{"compound": "Li2TeCl6", "space_group": "P-31m", "system": "+1.5% uniaxial strain along [1-100]", "method": "HSE06+D3", "volume [Å³ per atom]": 24.2}
{"compound": "V2Zr2Si3", "space_group": "C2/m", "method": "PET-OMAD-S (machine-learned potential)", "volume [Å³ per atom]": 15.5}
{"compound": "AlGa2As3", "space_group": "F222", "method": "PET-OMat-S (machine-learned potential)", "volume [Å³ per atom]": 19.2}
{"compound": "Zn17Y2", "space_group": "R-3m", "system": "+2.4% biaxial strain in the (0001) plane", "method": "MACE-MPA-0 (machine-learned potential)", "volume [Å³ per atom]": 16.5, "experiment": "unstrained Zn17Y2 (R-3m): volume 16.07 Å³/atom (diffraction)"}
{"compound": "RuY", "space_group": "Pm-3m", "system": "-0.75% uniaxial strain along [111]", "method": "r2SCAN", "volume [Å³ per atom]": 19.5}
{"compound": "Cs2InCrI6", "space_group": "Fm-3m", "method": "r2SCAN50", "remark": "not the ground state", "volume [Å³ per atom]": 43.3}
{"compound": "NiCu10Al3", "space_group": "P3m1", "system": "at 12 GPa", "method": "r2SCAN", "volume [Å³ per atom]": 11.3}
{"compound": "anatase TiO2", "system": "-1% biaxial strain in the (001) plane", "method": "GFN1-xTB (tight binding)", "volume [Å³ per atom]": 10.1, "experiment": "unstrained TiO2 (I41/amd): volume 11.35 Å³/atom (298 K, diffraction)"}
{"compound": "Fe6C3N2", "space_group": "R-3m", "method": "r2SCAN+rVV10", "volume [Å³ per atom]": 9.0}
{"compound": "WV2CrN4", "space_group": "P-6m2", "system": "P-6m2 order with 9% unlike pairs", "method": "PBEsol", "volume [Å³ per atom]": 8.7}
{"compound": "Pt2La3Ge2", "space_group": "Immm", "method": "PET-OMat-S (machine-learned potential)", "volume [Å³ per atom]": 25.6}
{"compound": "Hf2Au4Se5S", "space_group": "Pm", "method": "PET-OMat-S (machine-learned potential)", "volume [Å³ per atom]": 25.9}